PBE0 predicts that LuCo3 [R-3m] has a lattice constant a of 5.122 Å and a lattice constant c of 23.801 Å. Measurements on it find a = 4.955, c = 24.101 Å (PuNi3 type, X-ray diffraction).
RPBE predicts that orthorhombic BaI2 (remark: it relaxed far from the starting structure) has a lattice constant a of 9.094 Å, a lattice constant b of 5.678 Å and a lattice constant c of 11.508 Å. Measurements on it find a = 8.922, b = 5.304, c = 10.695 Å (quoted from Brackett et al., on the paper's own axes).
DFT-PBEsol gives K2Au2SnS4 [P-1] a lattice constant a of 7.230 Å, a lattice constant b of 8.198 Å, a lattice constant c of 9.087 Å, a cell angle α of 72.19 degrees, a cell angle β of 83.21 degrees and a cell angle γ of 69.39 degrees.
BEEF-vdW predicts that spinel-type K2Zn(CN)4 has a lattice constant a of 12.741 Å. Experiment gives it a = 12.54 Å (spinel).
rVV10 predicts that half-Heusler ZrNiSn has a lattice constant a of 6.192 Å. When it is measured, a = 6.109 Å (neutron powder diffraction).
r2SCAN+D3 gives Nb5Ge3 [I4/mcm] a lattice constant a of 10.142 Å and a lattice constant c of 5.105 Å. In the lab, it shows a = 10.165, c = 5.135 Å (tetragonal, X-ray diffraction).
rVV10 predicts that 3R-LaCuO2 has a lattice constant a of 3.876 Å and a lattice constant c of 17.123 Å. Experimentally, LaCuO2 (R-3m) has a = 3.83, c = 17.1 Å (diffraction).
SCAN predicts that AuCu3-type TmIn3 has a lattice constant a of 4.549 Å. Experimentally, it has a = 4.561 Å (ordered Cu3Au type).
BLYP gives hcp Re a lattice constant a of 2.813 Å and a lattice constant c of 4.531 Å. Measurements on Re (P63/mmc) find a = 2.761, c = 4.458 Å (hcp, 293 K).
optB86b-vdW predicts that A15 V3Ga has a lattice constant a of 4.747 Å. Experiment gives V3Ga (Pm-3n) a = 4.816 Å (A15).
DFT (LDA) gives Fe2VSn [Fm-3m] a lattice constant a of 5.855 Å. Experimentally, it has a = 5.959 Å (diffraction).
PBE0 predicts that rutile SnO2 [P4_2/mnm] has a lattice constant a of 4.753 Å and a lattice constant c of 3.189 Å. Experiment gives SnO2 (P42/mnm) a = 4.74, c = 3.187 Å (powder, room-temperature XRD).